Q: What does r2SCAN+rVV10 give for TiVPtS6 (Cm) (-1% biaxial strain in the (010) plane)?
A: The magnetization M is 0.11 μB/atom.

Task: estimate the DFT-r2SCAN result for Y2CoWO6 (yttrium cobalt tungsten oxide) (No. 148) (with the lattice vectors of Y2CoCrO6).
Answer: magnetization M 0.30 μB/atom

Q: What does MS0 give for CoPt3 intermetallic (No. 12) (moments aligned ↑↑↓)?
A: The magnetization M is 0.22 μB/atom.
When Co0.25Pt0.75 (Pm-3m) is measured, the saturation moment per atom is 0.61 μB.

Q: What does DFT-PBEsol give for MnPt2Pd8 intermetallic (No. 12) (magnetic moments reversed on every other (110) plane)?
A: The magnetization M is 0.00 μB/atom.